Simulation summary

r2SCAN meta-GGA gives ordered Cd0.5Hg0.5S (space group C2) ((010) biaxial strain, ε = +2.4%) a lowest optical phonon at the zone centre (negative if imaginary) of 28.69 cm⁻¹.
DFT (PBEsol) gives CsCl-type TiRu a volume of 14 Å³ per atom. Experimentally, it has a volume of 14.42 Å³/atom (diffraction).
HSE06 hybrid DFT predicts that Bi1 Ni6 V1 (space group P4/mmm) ((001) biaxial strain, ε = -2%) has a volume of 12 Å³ per atom.
HSE06 hybrid DFT gives L10 TiAl a density of states within about 0.2 eV of the Fermi level of 0.552 states/eV per atom and a mean Fermi velocity of 5.437 10⁵ m/s.